{"compound": "TiIrO4", "space_group": "I4_1md", "method": "r2SCAN+D3(BJ)", "volume [Å³/atom]": 11}
{"compound": "Mg3TlInGa3", "space_group": "C2", "method": "DFT (PBEsol)", "volume [Å³/atom]": 21}
{"compound": "Ba8Zn4N4SbAs2P", "space_group": "Cm", "method": "DFT (PBEsol)", "volume [Å³/atom]": 26}
{"compound": "Sb2SeTe2", "space_group": "P2/m", "method": "r2SCAN+D3(BJ)", "volume [Å³/atom]": 31, "experimental value": "Sb2SeTe2 (R-3m): volume 30.32 Å³/atom (302 K, diffraction)"}
{"compound": "Ni2PtAgCu4", "space_group": "Pmm2", "method": "r2SCAN meta-GGA", "volume [Å³/atom]": 12}
{"compound": "VWMo2Si8", "space_group": "Cmm2", "method": "r2SCAN meta-GGA", "volume [Å³/atom]": 13}
{"compound": "Ta2VMo3", "space_group": "R-3m", "method": "PET-OMAD-S (machine-learned potential)", "volume [Å³/atom]": 16}
{"compound": "Fe4Co", "space_group": "Fmmm", "method": "MEAM (force field)", "volume [Å³/atom]": 12}
{"compound": "ordered Hf0.25Zr0.75Se3", "space_group": "Cm", "method": "HSE06+D3", "volume [Å³/atom]": 24}
{"compound": "TaTiV3Cu", "space_group": "R3m", "method": "HSE06 hybrid DFT", "volume [Å³/atom]": 14}
{"compound": "GaBiS2", "space_group": "P-1", "method": "MACE-MPA-0 (machine-learned potential)", "volume [Å³/atom]": 23}
{"compound": "Y2Ag2Mg3", "space_group": "C2/m", "method": "HSE06 hybrid DFT", "volume [Å³/atom]": 24}
{"compound": "Sc3Co2Si4", "space_group": "C2/m", "method": "r2SCAN meta-GGA", "volume [Å³/atom]": 15}
{"compound": "Fe3Co3Pt", "space_group": "I4mm", "method": "EAM (force field)", "remark": "doubtful: it relaxed to a cell whose proportions differ from the given one's by over 8%", "volume [Å³/atom]": 11}
{"compound": "Ag12AlGa5", "space_group": "P-62m", "method": "HSE06 hybrid DFT", "volume [Å³/atom]": 17}
{"compound": "ordered ZrS1.75Se0.25", "space_group": "Cm", "method": "HSE06+D3", "volume [Å³/atom]": 24}
{"compound": "V11Mo", "space_group": "Immm", "method": "DFT (PBEsol)", "volume [Å³/atom]": 13}
{"compound": "Fe4PdPtNi10", "space_group": "P2/m", "method": "MACE-MPA-0 (machine-learned potential)", "volume [Å³/atom]": 12}
{"compound": "NaGeP", "space_group": "P6_3mc", "method": "HSE06 hybrid DFT", "volume [Å³/atom]": 22}
{"compound": "K2Na2ThO4", "space_group": "C2/m", "method": "MACE-MPA-0 (machine-learned potential)", "volume [Å³/atom]": 19}
{"compound": "Sc4AsTe2Se2", "space_group": "C2/m", "method": "BEEF-vdW", "volume [Å³/atom]": 25}
{"compound": "Y3Rh2Sn", "space_group": "P4/mmm", "method": "r2SCAN meta-GGA", "volume [Å³/atom]": 22}
{"compound": "TaNb2Mo3", "space_group": "Cmmm", "method": "PET-OMat-S (machine-learned potential)", "volume [Å³/atom]": 17}
{"compound": "BaScAuTe3", "space_group": "P2_1/m", "method": "PET-MAD-S 1.6 (machine-learned potential)", "volume [Å³/atom]": 31}
{"compound": "Hf4Fe4Ir2Rh2AlIn3", "space_group": "Fmm2", "method": "N12", "volume [Å³/atom]": 15}
{"compound": "Au5Zn2", "space_group": "C2/c", "method": "DFT (PBEsol)", "volume [Å³/atom]": 16}
{"compound": "TiCuNi4", "space_group": "R3m", "method": "r2SCAN meta-GGA", "volume [Å³/atom]": 12}
{"compound": "Y3AsS2", "space_group": "Immm", "method": "r2SCAN meta-GGA", "volume [Å³/atom]": 22}
{"compound": "MgZn3S2Te2", "space_group": "Cm", "method": "DFT (PBEsol)", "volume [Å³/atom]": 24}
{"compound": "MgTaRu2", "space_group": "Fm-3m", "method": "PET-OMAD-S (machine-learned potential)", "volume [Å³/atom]": 15}
{"compound": "ScFe6Ge6", "space_group": "P6/mmm", "method": "DFT (PBEsol)", "remark": "not the ground state", "volume [Å³/atom]": 13, "experimental value": "volume 13.66 Å³/atom (diffraction)"}
{"compound": "Au5AgZn4", "space_group": "P4/mmm", "method": "PET-MAD-S 1.6 (machine-learned potential)", "volume [Å³/atom]": 16}